Ti3Ag (P4/mmm): calculated and measured properties

### Lattice constant a
| source | value | notes |
|---|---|---|
| r2SCAN | 2.911 Å | calculated |
| expt. | 4.187 Å | diffraction |

### Lattice constant c
| source | value | notes |
|---|---|---|
| r2SCAN | 8.059 Å | calculated |
| expt. | 3.95 Å | diffraction |

### Volume
| source | value | notes |
|---|---|---|
| HSE06 | 17.16 Å³/atom | calculated |
| PBEsol | 16.53 Å³/atom | calculated |
| rMS-RPBEl | 17.26 Å³/atom | calculated |
| r2SCAN | 17.08 Å³/atom | calculated |
| MACE-MPA-0 (machine-learned potential) | 17.29 Å³/atom | calculated |
| expt. | 17.31 Å³/atom | diffraction |